First-principles data

[rigid-ion Morse (force field)] Ba2SrTi3O9 (Cm, monoclinic) (remark: doubtful): bulk modulus K = 164 GPa
[DFT (PBEsol)] MgMnRu2 (R-3m, rhombohedral), (0001)-plane biaxial strain: -1.5%: cell parameter a = 4.166 angstrom, c lattice constant = 10.44 angstrom, density ρ = 8.934 g cm⁻³, average nearest-neighbour interatomic distance = 2.557 angstrom, distance from magnesium to the closest atom in its first coordination shell = 2.560 angstrom, longest Mg–neighbour distance in the first coordination sphere = 2.603 angstrom
[DFT (r2SCAN)] Pd3Co2AgIn2 (R3m) (remark: doubtful): DOS near EF (about ±0.2 eV) = 0.499 states/eV per atom, DOS spin polarization near EF = -32.25 %
[hybrid DFT (HSE06)] Tl2Cu2STe (Amm2, orthorhombic) (remark: doubtful): hole eff. mass (directional harmonic avg.) = 0.341 m₀
[HSE12s] Zr2FeN (P6_3/mmc, hexagonal): maximum spin magnetic moment on a single atom = 2.655 Bohr magnetons
[DFT-LDA] LiHfPtGa (F-43m): cell volume per atom = 14.8 Å^3/atom
[GFN1-xTB (tight binding)] Al6P4SbAs (C222, orthorhombic): lowest zone-center optical phonon frequency (negative if imaginary) = 57.01 cm^-1
[AM05] bcc Ru: cell volume per atom = 13.7 Å^3/atom [measured: Ru (P63/mmc): volume = 13.57 Å³/atom (diffraction)]